Computed values

Li2LuBiS4 [C2/m], (010) surface, 3.8 Å film by PET-MAD-S 1.6 (machine-learned potential) → surface energy 0.50 J/m2
Pd [Fm-3m], (111) surface, 11.4 Å film by rSCAN → work function 5.30 eV; vs measured: work function = 5.55 eV ((111) face)
In3Ga2P5 [Imm2] by HSE06@PBE → calculated band gap 1.40 eV
VO2, thin (100)-oriented layer, about 11 Å thick, with Se for the outermost O by LDA → density of states within about 0.2 eV of the Fermi level 0.485 states/eV per atom, spin polarisation near the Fermi level 77.62 %, largest spin moment on one atom 1.421 μB
CuPt-ordered In0.5Ga0.5Sb, (11-20) surface, 8.9 Å film by r²SCAN+D4 → ionization energy 4.77 eV
ordered K0.5Na0.5I [#166], (11-20) surface, 9.4 Å film by PET-MAD-S 1.6 (machine-learned potential) → surface energy 0.21 J/m2
Li2Mg3As2S [#123], I on the S site (IS), 1 in 4 by PBE+D3 (remark: doubtful: it includes the strain energy of another functional's geometry) → substitution energy 1.70 eV
HfTa2O6 [#164], (11-20) surface, 5.4 Å film by PBEsol → ionization energy 3.25 eV
Tl2WCl6 [Fm-3m], neutral W-on-Tl antisite, 36-atom cell, from the pure elements by LDA → defect formation energy 8.79 eV
ZrHf3O8 [P-4m2], V substituting for Hf (site 1 of 2), 1 in 6 by PW91 → calculated widest gap near the Fermi level 1.742 eV, calculated gap between filled and empty levels 0.066 eV
spinel CdIn2O4, neutral vacant In site (VIn), 28-atom cell by PBE → net spin moment of the cell 3 μB, largest spin moment on one atom 0.375 μB
Ni2P [#157], neutral P antisite on the Ni site (PNi) (11-fold site), 27-atom cell by LDA → density of states within about 0.4 eV of the Fermi level 0.566 states/eV per atom